{"compound": "SrCu2Si2", "space_group": "I4/mmm", "method": "linear response in r²SCAN", "electron-phonon interaction constant λ": 0.30}
{"compound": "SiP", "space_group": "#194", "method": "TASK", "calculated direct–fundamental bandgap difference (TASK) [eV]": 1.43}
{"compound": "CoCuSi4", "space_group": "#166", "system": "spin-orbit: if heavy", "method": "linear response in r²SCAN", "electron-phonon interaction constant λ": 0.45}
{"compound": "SrLa3Te4", "space_group": "#221", "method": "r2SCAN", "density ρ [g cm⁻³]": 6.05, "E_hull (compound itself excluded from the hull) [meV per atom]": 23, "E_coh per atom [eV atom⁻¹]": 4.70, "total DOS at the Fermi energy [per eV per atom]": 0.54}
{"compound": "ZnFeO(PO4)", "space_group": "#9", "system": "(0 1 0)-oriented surface", "method": "r²SCAN+U", "remark": "perhaps lowered by a distortion", "surface energy per unit area [J/m^2]": 1.01}
{"compound": "Ni3TeO6", "space_group": "#146", "lab value": "formation enthalpy -1265 kJ/mol, or -1.311 eV/atom (powder, 298 K, transpiration vapour pressure)", "method": "r²SCANh", "formation energy per atom [eV atom⁻¹]": -1.36}
{"compound": "ReCuAl2", "space_group": "P4/mmm", "system": "(111) surface", "method": "r2SCAN", "surface energy per unit area [J/m^2]": 1.70}
{"compound": "ordered Ge0.75Si0.25O2", "space_group": "#12", "method": "r2SCAN", "modulus of elasticity in shear [GPa]": 165, "modulus of elasticity in tension [GPa]": 410}
{"compound": "Ba2SrDy2Zn2P2O5", "space_group": "Cmc21", "system": "temperature: 300", "method": "Boltzmann equation in PET-OMat, on a structure that the potential relaxed and DFT didn't", "mode-averaged relative phonon linewidth ⟨Γ/ω⟩ (MLFF + BTE, 300 K) [%]": 9.90}
{"compound": "Ni2Be3Si", "space_group": "#156", "method": "r2SCAN", "density ρ [g cm⁻³]": 5.17, "E_hull (compound itself excluded from the hull) [meV per atom]": 64, "E_coh per atom [eV atom⁻¹]": 4.55, "total DOS at the Fermi energy [per eV per atom]": 0.24}
{"compound": "InSn4", "space_group": "P6/mmm", "method": "PBEsol", "total magnetic moment per atom [Bohr magnetons per atom]": 0.00}
{"compound": "NaCuS2", "space_group": "#12", "method": "r2SCAN", "B0 [GPa]": 38}
{"compound": "Pb2Se5", "space_group": "#5", "method": "HSE06", "calculated direct band gap [eV]": 1.38, "calculated fundamental gap including spin–orbit effects [eV]": 1.05}
{"compound": "CaRhIr", "space_group": "#63", "system": "(0 0 1)-oriented surface", "method": "r2SCAN", "vacuum work function [eV]": 2.50}
{"compound": "Sc4TaN5", "space_group": "#12", "system": "double counting: following, bands: r2scan, kelvin: 600, wavelength: 633", "method": "r²SCAN+DMFT at 600 K with no U on the anions, paramagnetic", "DMFT energy of the lowest plasmon for the most conductive or the average polarisation [eV]": 2.20}
{"compound": "Lu2Sn4O7", "space_group": "#4", "method": "r²SCAN with independent particles and HSE06's gap, at long wavelengths", "long-wavelength birefringence in the independent-particle approximation": 0.064, "static refractive index in the independent-particle approximation": 2.33}
{"compound": "HfTaCN", "space_group": "#166", "method": "r2SCAN", "formation energy per atom [eV atom⁻¹]": -1.20}
{"compound": "HBO2", "space_group": "#9", "method": "r2SCAN", "calculated bandgap energy [eV]": 7.55}
{"compound": "Mn3H2F8", "space_group": "#12", "method": "r²SCAN+U", "B0 [GPa]": 44}
{"compound": "SrPtO2", "space_group": "#47", "system": "(1 0 0)-oriented surface", "method": "r2SCAN", "ionization potential (IP) [eV]": 1.36}
{"compound": "MgAuGa", "space_group": "#129", "system": "(1 0 1)-oriented surface", "method": "r2SCAN", "remark": "perhaps lowered by a distortion", "surface energy per unit area [J/m^2]": 0.72}
{"compound": "Li3P", "space_group": "#225", "method": "r²SCAN+rVV10", "proportion of the positive part of the thermal expansion coefficient α at 300 K cancelled by phonons with Grüneisen parameter γ < 0, from the r2SCAN functional [%]": 0.00, "Eα² at 300 K (Young's modulus E, mean linear CTE α from dispersion-corrected r2SCAN) [J/(m³ K²)]": 126.7}
{"compound": "Mg2GeO4", "space_group": "#122", "lab value": "Mg2GeO4 (Pnma): bulk modulus 120 GPa (Brillouin spectroscopy)", "method": "r2SCAN", "B0 [GPa]": 98}
{"compound": "CuAuGaAlTe4", "space_group": "#82", "method": "HSE06", "calculated direct band gap [eV]": 1.18}
{"compound": "AlRhO3", "space_group": "#194", "method": "r2SCAN", "minimum eigenvalue of the thermal expansion tensor at T = 300 K calculated with r2SCAN [ppm/°C]": 2.5, "highest linear thermal expansivity over all directions at 300 K from r2SCAN [ppm/°C]": 8.9}
{"compound": "Ag2GeTe3", "space_group": "#36", "method": "r²SCAN+rVV10", "modulus of elasticity in shear [GPa]": 14, "modulus of elasticity in tension [GPa]": 37}
{"compound": "ordered NaSn0.5Ge0.5I1.5Br1.5", "space_group": "#11", "method": "r²SCAN+rVV10", "density ρ [g cm⁻³]": 4.29, "E_hull (compound itself excluded from the hull) [meV per atom]": 57, "E_coh per atom [eV atom⁻¹]": 2.82}
{"compound": "Mg3P2", "space_group": "#164", "system": "(01-11)-oriented surface", "method": "r2SCAN", "surface energy per unit area [J/m^2]": 0.64}
{"compound": "NaDyS2", "space_group": "#166", "method": "r²SCAN+rVV10 with independent particles and HSE06's gap, where absorption reaches 1 per μm", "remark": "by direct transitions alone, 0.90 eV above the indirect gap", "photon energy at which the absorption coefficient reaches 1 μm⁻¹ [eV]": 4.06}
{"compound": "YSbCl6", "space_group": "#148", "method": "r²SCAN+rVV10", "density ρ [g cm⁻³]": 3.24, "E_hull (compound itself excluded from the hull) [meV per atom]": 65, "E_coh per atom [eV atom⁻¹]": 3.69}
{"compound": "SiBCP", "space_group": "#160", "method": "HSE06", "calculated direct band gap [eV]": 3.38}
{"compound": "BS", "space_group": "I4/m", "method": "r2SCAN", "average volume per atom [Å³/atom]": 13.6}